Task: estimate the DFT (LDA) result for the cadmium mercury sulfide Cd3Hg2S5 (space group #160).
Answer: cell volume per atom 24.6 A^3/atom

Q: What does vdW-DF2 give for hcp Al (space group #194) (uniaxial strain ∥ [0001]: -1.6%)?
A: The cell volume per atom is 17.4 A^3/atom.
In experiments on unstrained Al (Fm-3m), the volume is 16.60 Å³/atom (diffraction).